Computed values

Li3LuP2 [P-3m1]
functional: DFT (r2SCAN)
shear modulus: 58 GPa
Young's modulus: 135 GPa

Bi2O3 [P-3m1]
functional: DFT (r2SCAN)
formation energy: -1.18 eV/atom
measured: Bi2O3 (P21/c): formation enthalpy -577 kJ/mol, or -1.196 eV/atom (298 K)

Mn2VCl6 [R-3]
functional: DFT (PBE)
volume: 26.0 Å³/atom

Nb2Ba3O8 [Cm]
functional: r2SCAN+rVV10
volume: 17.1 Å³/atom
measured: Nb2Ba3O8 (R-3m): volume 17.29 Å³/atom (diffraction)

Pb3Sr [R-3m]
functional: DFT (r2SCAN)
volume: 31.9 Å³/atom
measured: Pb3Sr (P4/mmm): volume 30.84 Å³/atom (diffraction)

Hf5Al3N [P63/mcm]
functional: DFT (r2SCAN)
formation energy: -0.74 eV/atom

MgZnO2 [P4/mmm]
functional: DFT (r2SCAN)
density: 5.30 g/cm³
energy above competing phases: 47 meV/atom
cohesive energy: 4.47 eV/atom

HfThSr2O6 [R3]
functional: PBE0
formation energy: -3.45 eV/atom

Fe2CsP2 [I4/mmm]
functional: DFT (r2SCAN)
largest atomic moment: 2.50 μB
magnetisation: 0.00 T
size of the spin polarisation at Fermi level: 0.0 %

BiCs2F6 [Fm-3m]
functional: DFT (r2SCAN)
largest atomic moment: 0.14 μB

NpCl4 [I4_1/amd]
functional: DFT (r2SCAN)
volume: 26.3 Å³/atom
measured: volume 25.38 Å³/atom (diffraction)

TiK3F6 [P2_1/c]
functional: r2SCAN+U
spin polarisation of a current along its best direction: 0.0 %
largest altermagnetic splitting: 0.00 eV
mean altermagnetic splitting: 0.000 eV
lead of the best altermagnetic order over the best other: 0.0 meV per magnetic atom

Y4CuFe2O12 [P-1]
functional: r2SCAN+U
theoretical least direct gap: 0.42 eV

MoAl3O6 [R32]
functional: r2SCAN+U
volume: 9.3 Å³/atom

Cr2CsOS2 [Pmma], double counting: fixed, kelvin: 600
functional: PBEsol+DMFT at 600 K with a fixed double counting
magnetic ions' share of the states at the poorer edge of the gap by DMFT, taken as 0 if there is no gap or a wide band sets it: 0.0 %

CsKTl2S4 [I422]
functional: hybrid DFT (HSE06)
theoretical band gap: 2.36 eV

CaEuPt2 [Cmcm]
functional: DFT (r2SCAN)
theoretical band gap: 0.00 eV

Ba2NiTcO6 [Fm-3m]
functional: hybrid DFT (HSE06)
volume: 12.9 Å³/atom

NaCl-type InSb
functional: DFT (r2SCAN)
density: 6.96 g/cm³
energy above competing phases: 196 meV/atom
cohesive energy: 2.52 eV/atom
states at Fermi level: 0.61 per eV per atom
measured: InSb (zincblende, F-43m): density 5780 kg/m³ (298 K), cohesive energy 538 kJ/mol (298 K, atomization enthalpy from thermochemical data)

RhLaP [P6_3/mmc]
functional: DFT (r2SCAN)
net magnetic moment: 0.00 μB/atom

NbSe2Cl2 [P-1]
functional: DFT (PBE)
theoretical band gap: 1.05 eV

MgBiO2Br [P4mm]
functional: optB86b-vdW
net magnetic moment: 0.00 μB/atom

Ni9O8F2 [C2/m]
functional: r2SCAN+U
formation energy: -1.36 eV/atom

CaPd3S4 [Pm-3n]
functional: DFT (r2SCAN)
density: 5.48 g/cm³
energy above competing phases: 31 meV/atom
cohesive energy: 4.21 eV/atom
states at Fermi level: 0.04 per eV per atom

GaMn2VTi [I4mm]
functional: DFT (r2SCAN)
shear modulus: 63.4 GPa
Young's modulus: 156 GPa

Pd5In3 [Pbam]
functional: DFT (r2SCAN)
net magnetic moment: 0.00 μB/atom

SrCaMn2Ge2 [P4mm]
functional: DFT (r2SCAN)
volume: 22.8 Å³/atom

ordered Hf0.8Zr0.2O2 [R-3m]
functional: DFT (r2SCAN)
volume: 10.8 Å³/atom

Zn2NCl [Pna21]
functional: rev-vdW-DF2
net magnetic moment: 0.00 μB/atom

TcMnO3 [R32]
functional: r2SCAN+U
theoretical least direct gap: 1.39 eV

ZrBa2GeO6 [R-3m]
functional: hybrid DFT (HSE06)
theoretical band gap: 5.03 eV

UO [R-3m]
functional: DFT (r2SCAN)
largest atomic moment: 1.69 μB
magnetisation: 0.86 T
size of the spin polarisation at Fermi level: 50 %
lead of parallel spins over the best other order: 18 meV per magnetic atom